DFT results

Calculations on monoclinic GaNa4I5 (space group C2/m, no. 12) with DFT-r2SCAN yield a hole conductivity effective mass (directional harmonic mean) of 1.092 m_e. Calculations on orthorhombic HfGe (space group Pnma, no. 62) (on the lattice of HfSi) with DFT-PBEsol yield an average distance from each atom to its closest neighbor of 2.593 Å and an average nearest-neighbor distance at the 9-coordinate Ge site of 2.688 Å. Calculations on tetragonal Tl6YLu (space group P4/mmm, no. 123) with DFT-PBEsol yield a DOS near EF (about ±0.2 eV) of 0.454 states/eV per atom. Calculations on tetragonal europium diselenide (EuSe2) (space group P4/nmm, no. 129) (on the lattice of LaSe2) with HSEsol yield a net magnetization of 2.07 μB per atom. When unstrained EuSe2 (tetragonal, I4/mcm) is measured, the saturation moment per atom is 2.333 μB (single crystal, in a saturating field, 2 K, isothermal magnetisation). With DFT-HSE06, we obtain for tetragonal HfAc2N2O2 (space group I4/mmm, no. 139) a computed Eg^dir of 2.260 eV and a median of the optical transition energies of 8.258 eV. With r2SCAN+D3(BJ), we obtain for monoclinic C4N4O4Ge (space group P2_1/c, no. 14) a computed band gap of 5.56 eV. Calculations on Ti3Si4 (space group C2/m) with DFT-PBEsol yield a DOS near EF (about ±0.2 eV) of 0.612 states/eV per atom. With DFT-PBEsol, we obtain for tetragonal AlNi5Co (space group I4mm, no. 107) a DOS near EF (about ±0.2 eV) of 1.248 states/eV per atom, a spin polarization near EF of -66.30 % and a largest local magnetic moment (spin contribution) of 1.683 μ_B. With DFT-r2SCAN, we obtain for tetragonal Ru3WNb2Ti2 (space group I4mm, no. 107) a cell volume per atom of 15.5 Å³/atom. Calculations on Cd3Be2STe4 (space group Cm) (+1.5% shear strain between [010] and [100]) with SCAN+rVV10 yield a computed band gap of 1.44 eV. Calculations on FrAgCu2S2 (space group C2/m) with DFT-HSE06 (remark: doubtful: it includes the strain energy of another functional's geometry) yield a ΔHf of -0.60 eV/atom. With r2SCAN+D3(BJ), we obtain for Hf2Zr2Se7Te (space group Cm) a lattice constant a of 26.05 Å, a lattice constant b of 3.791 Å, a c of 6.571 Å, a volumetric mass density of 6.452 g/cm³, an average distance from each atom to its closest neighbor of 2.687 Å and an angle β between the conventional lattice vectors a and c of 104.6 degrees. With HISS, we obtain for rhombohedral magnesium hexafluorotitanate (MgTiF6) (space group R-3, no. 148) a cell volume per atom of 14.1 Å³/atom. Calculations on rhombohedral BiInNaCs (space group R3m, no. 160) with DFT-r2SCAN yield a volumetric mass density of 4.729 g/cm³, an average distance from each atom to its closest neighbor of 3.352 Å, a lattice constant a of 5.250 Å, a c of 21.17 Å and an average nearest-neighbor distance at the 6-coordinate In site of 3.361 Å. Calculations on trigonal diphosphorus triselenide (P2Se3) (space group P-3m1, no. 164) (on the lattice of As2Se3) with DFT-r2SCAN yield a computed band gap of 0.17 eV. Calculations on tetragonal Fe9PdMn2 (space group P4/mmm, no. 123) with DFT-r2SCAN yield a net magnetization of 2.26 μB per atom. Calculations on cubic GaMn3 (space group Pm-3m, no. 221) with SevenNet-0 (machine-learned potential) (remark: doubtful: the cell is unstable against strain in DFT) yield a longitudinal sound velocity vl (polycrystalline) of 4.182 km/s, a transverse wave speed cT in a polycrystalline solid of 1.868 km/s and an elastic Debye temperature θD of 270.2 K. Calculations on trigonal InBN2 (space group P3m1, no. 156) with QSGW yield a computed Eg^dir of 2.258 eV. Calculations on L10 PtCo (-2.25% biaxial strain in the (001) plane, other dimensions held) with DFT-PBEsol yield a DOS near EF (about ±0.2 eV) of 0.999 states/eV per atom, a mean carrier speed at the Fermi energy of 4.174 10⁵ m/s, a spin polarization near EF of -57.09 %, a largest local magnetic moment (spin contribution) of 1.785 μ_B and a mean in-plane normal stress in the tension-positive convention of -15.67 GPa. As measured, PtCo (P4/mmm) has an ordered moment of 1.7 μB (for Co, on a powder). Calculations on monoclinic Al2Se3S2 (space group Cm, no. 8) with DFT (LDA) yield an electron effective mass m* of 0.68 m_e. Calculations on trigonal Si9C7 (space group P3m1, no. 156) (at 8 GPa) with MN15-L yield a DOS near EF (about ±0.4 eV) of 0.153 states/eV per atom. Calculations on hexagonal RuSc6Te2 (space group P-62m, no. 189) (-2.25% uniaxial strain along [1-100]) with DFT-PBEsol yield a cell volume per atom of 21.3 Å³/atom. With MACE-MPA-0 (machine-learned potential), we obtain for tetragonal La2PAs (space group P4/mmm, no. 123) (remark: without LO-TO splitting) a highest-frequency Γ mode without LO–TO splitting of 178 cm-1. Calculations on SnPbAs2 (space group R3m) (+1.2% shear strain between [11-20] and [1-100]) with HSE12 yield a DOS near EF (about ±0.2 eV) of 0.355 states/eV per atom and a mean carrier speed at the Fermi energy of 8.719 10⁵ m/s.